| formula | space group | system | experiment | theory | remark | result |
|---|---|---|---|---|---|---|
| dicalcium cuprate (Ca$_2$CuO$_3$) | Immm | - | volume 12.56 Å³/atom (diffraction) | r2SCAN | - | atomic volume 12.4 Å³ per atom |
| SnGe$_5$C$_2$ | R3m | +1.5% biaxial strain in the (0001) plane | - | PET-OMAD-S (machine-learned potential) | - | atomic volume 18.9 Å³ per atom |
| MgLaRhGe2 | I-4m2 | - | - | PBEsol | - | electrical resistivity at 300 K 26.3 uOhm cm |
| WMoPt2 | Pmm2 | - | - | RPA@r2SCAN | - | formation energy per atom -0.33 eV atom⁻¹ |
| Zn5CdTe6 | P31m | - | - | r2SCAN | - | atomic volume 29.6 Å³ per atom |
| MgBiO$_3$ | R-3 | -2% biaxial strain in the (10-10) plane | - | BEEF-vdW | - | atomic volume 13.8 Å³ per atom |
| Ti$_2$N$_2$O | I4/mmm | on the lattice of Zr2N2O | - | MS1 | - | calculated smallest direct gap 1.507 eV |
| cubic TiS2 | Fd-3m | +2.25% shear strain between [110] and [001] | - | GFN1-xTB (tight binding) | - | strain-induced change in total energy 0.747 meV/atom; shearing stress 0.567 GPa |
| BaMgS$_2$ | Pmmn | - | - | r2SCAN+SOC | - | atomic volume 25.5 Å³ per atom |
| Nb$_6$IrPd | I4/mmm | - | - | r2SCAN | - | mass density 10.37 g/cm3; mean nearest-neighbor separation 2.812 Å; cell length a 4.649 Å; length of lattice vector c 12.69 Å; average of the 14 shortest interatomic distances from the Nb site 3.000 Å |
| Sc$_3$Rb$_2$CuO$_6$ | C2/m | - | - | HSE06 | doubtful: two programs disagree under PBEsol | avg. distance from Cu to its 2 NNs 2.024 Å |
| MnFeNi10 | C2/m | - | - | r2SCAN+rVV10 | - | formation energy per atom -0.11 eV atom⁻¹ |
| SiGe7 | P-4m2 | -3% uniaxial strain along [110], other dimensions held | - | PET-OMAD-S (machine-learned potential) | without LO-TO splitting | highest phonon wavenumber at q = 0 (without LO–TO splitting) 394 1/cm |
| Sc4GaB3O12 | P-1 | - | - | PBEsol | - | atomic volume 11.3 Å³ per atom |
| KAsF$_4$ | C2 | +1.5% biaxial strain in the (001) plane, other dimensions held | - | GW (G0W0@r2SCAN) | - | calculated smallest direct gap 8.644 eV |
| RuPd2NiGe2 | P-4m2 | +1.5% uniaxial strain along [001] | - | r2SCAN | - | DOS near E$_F$ (about ±0.2 eV) 0.741 states/eV per atom; strain-induced change in total energy 1.567 meV/atom; σ (uniaxial, tension positive) 2.184 GPa |